Task: estimate the PET-OMat-S (machine-learned potential) result for β′-AuZn.
Answer: mean atomic volume 16.2 Å3/atom
Experimentally, it has a volume of 16.23 Å³/atom (diffraction).

Task: estimate the PBE result for Al2 Ga1 N5 Sc2 (space group C2/m).
Answer: mean atomic volume 10.0 Å3/atom

Task: estimate the EAM (force field) result for Cu1 Zr1 (space group Cm) (under biaxial strain of -2% in the (100) plane) (remark: doubtful: it relaxed to a cell whose proportions differ from the given one's by over 8%).
Answer: mean atomic volume 17.8 Å3/atom

Q: What does PET-OMAD-S+D3(BJ) (machine-learned potential) give for SnF4 (tin(IV) fluoride) (space group I4/mmm) (under biaxial strain of +0.8% in the (001) plane)?
A: The mean atomic volume is 13.3 Å3/atom.
Experimentally, unstrained SnF4 (I4/mmm) has a volume of 13.01 Å³/atom (diffraction).

Q: What does PBEsol give for Ag3 H4 Li1 Sn2 (space group C2)?
A: The mean atomic volume is 14.1 Å3/atom.

Q: What does r2SCAN give for AuCu5Sn4Bi2 (space group Cm)?
A: The mean atomic volume is 20.3 Å3/atom.

Task: estimate the PBE result for N4 Ta3 Zr1 (space group R-3m) (pressure: 2 GPa).
Answer: mean atomic volume 11.0 Å3/atom

Task: estimate the Stillinger-Weber (force field) result for ordered ZnS0.6Te0.4 (space group R3m) (-3% uniaxial strain parallel to [11-20]).
Answer: mean atomic volume 23.1 Å3/atom